Computed values

Task: estimate the GGA-PBEsol result for monoclinic Mn$_2$Fe$_2$Co (Cm) (remark: doubtful).
Answer: net magnetic moment μ 0.30 μ_B/atom

Task: estimate the PET-OMat-S (machine-learned potential) result for orthorhombic Cu$_6$Cl$_5$I (Cmmm).
Answer: lowest ω$_{opt}$(Γ) (< 0 if imaginary) -90.29 cm-1

Q: What does PBE+D3(BJ) give for orthorhombic CaHgH$_3$F (Amm2)?
A: The lowest ω$_{opt}$(Γ) (< 0 if imaginary) is -1420 cm-1.

Task: estimate the RPBE result for zinc(II) selenide (+2% uniaxial strain along [111]).
Answer: strain-induced change in total energy 2.466 meV per atom and uniaxial tensile stress (negative in compression) 1.651 GPa

Task: estimate the GGA-PBE result for trigonal ZnHg$_5$Te$_6$ (P31m) (remark: doubtful: it includes the strain energy of another functional's geometry).
Answer: ΔE$_f$ -0.19 eV/atom

Task: estimate the MACE-MPA-0 (machine-learned potential) result for tetragonal Ca$_2$WTeO$_8$ (I$\bar{4}$) (-1% biaxial strain in the (100) plane).
Answer: strain-induced change in total energy 0.658 meV per atom and average in-plane normal stress (+ tensile, − compressive) -0.677 GPa

Task: estimate the GGA-PBE result for In3Ga3WO12 (R3) (-1% biaxial strain in the (0001) plane).
Answer: lattice parameter a 9.376 Å, cell length c 8.751 Å, density ρ 6.950 g/cm³, average nearest-neighbor distance 1.962 Å, shortest In nearest-neighbour distance 2.131 Å and longest In–neighbour distance in the first coordination sphere 2.606 Å

Q: What does GGA-PBE give for orthorhombic GeSc$_2$SeTe$_3$ (Imm2) (at 0.5 GPa) (remark: doubtful: the gap is so narrow that the bands may be inverted)?
A: The m$_e$* is 0.36 m_e.

Task: estimate the CHGNet 0.3.0 (machine-learned potential) result for BaSr3Si4N8 (Cm) (-1.5% biaxial strain in the (001) plane).
Answer: strain-induced change in total energy 3.347 meV per atom and average in-plane normal stress (+ tensile, − compressive) -2.553 GPa

Q: What does PBE+U give for tetragonal Ba$_4$MnO$_5$ (I4/m)?
A: The net magnetic moment μ is 0.00 μ_B/atom.

Task: estimate the MACE-MPA-0 (machine-learned potential) result for orthorhombic Ba$_2$YCo$_4$O$_8$ (Cmmm).
Answer: bulk modulus B 93 GPa

Task: estimate the PBE+D3(BJ) result for CdZnTe2 (P3m1) (+1.5% biaxial strain in the (0001) plane).
Answer: directional harmonic mean hole mass ⟨1/m$_h$*⟩⁻¹ 0.193 m_e, strain-induced change in total energy 3.492 meV per atom and average in-plane normal stress (+ tensile, − compressive) 1.178 GPa

Task: estimate the PET-MAD-S 1.6 (machine-learned potential) result for triclinic CsTlAs$_2$F$_{12}$ (P$\bar{1}$) (-3.6% biaxial strain in the (001) plane).
Answer: volume 15.5 Å^3/atom

Q: What does LDA give for monoclinic Pb$_3$GeTe$_4$ (Cm) (at 3 GPa)?
A: The m$_e$* is 0.24 m_e.

Q: What does PBE+D3(BJ) give for monoclinic Cd$_2$ZnCl$_6$ (C2/m) (+1.6% biaxial strain in the (010) plane)?
A: The m$_e$* is 0.39 m_e.

Q: What does PBEsol+D3(BJ) give for Sn2CSi (P3m1) (at 4.5 GPa)?
A: The density of states within about 0.2 eV of the Fermi energy is 0.180 states/eV per atom and the mean carrier speed at the Fermi energy is 3.908 10⁵ m/s.

Q: What does r²SCAN give for ZrTiN2 (R-3m)?
A: The density of states within about 0.2 eV of the Fermi energy is 0.395 states/eV per atom and the mean carrier speed at the Fermi energy is 6.848 10⁵ m/s.

Task: estimate the GGA-PBE result for tetragonal beryllium sulphate (at 6 GPa).
Answer: lattice parameter a 4.276 Å, cell length c 6.945 Å, density ρ 2.748 g/cm³, average nearest-neighbor distance 1.501 Å, shortest S nearest-neighbour distance 1.479 Å and longest S–neighbour distance in the first coordination sphere 1.479 Å
Measurements on BeSO4 (tetragonal, I-4) at ambient pressure find a = 4.493, c = 6.894 Å and a density of 2.443 g/cm³ (298 K).

Task: estimate the GGA-PBEsol result for hexagonal magnesium telluride (P6$_3$mc) (+1% uniaxial strain along [11-20]).
Answer: volume 33.5 Å^3/atom

Task: estimate the GGA-PBE result for orthorhombic MnCoPtNi (Pmmm).
Answer: net magnetic moment μ 1.12 μ_B/atom

Q: What does GGA-PBEsol give for rock-salt rubidium hydride (Fm$\bar{3}$m)?
A: The volume is 26.0 Å^3/atom.
Measurements on it find a volume of 27.35 Å³/atom (298 K, diffraction).

Q: What does AM05 give for CaIn2Te4 (I-4)?
A: The C$_{13}$ is 19.05 GPa, the C$_{33}$ is 15.87 GPa, the C$_{44}$ is 7.37 GPa, the VRH Poisson's ratio is 0.352, the longitudinal sound velocity v$_l$ (polycrystalline) is 2.414 km s⁻¹ and the aggregate shear-wave velocity V$_S$ is 1.153 km s⁻¹.

Q: What does SevenNet-0+D3(BJ) (machine-learned potential) give for monoclinic ordered Ga$_{1.5}$Al$_{0.5}$O$_3$ (Cm) (+2% uniaxial strain along [001])?
A: The volume is 10.4 Å^3/atom.

Q: What does mBJ give for tetragonal SrCaPb$_2$O$_6$ (I$\bar{4}$2m)?
A: The m$_e$* is 0.25 m_e.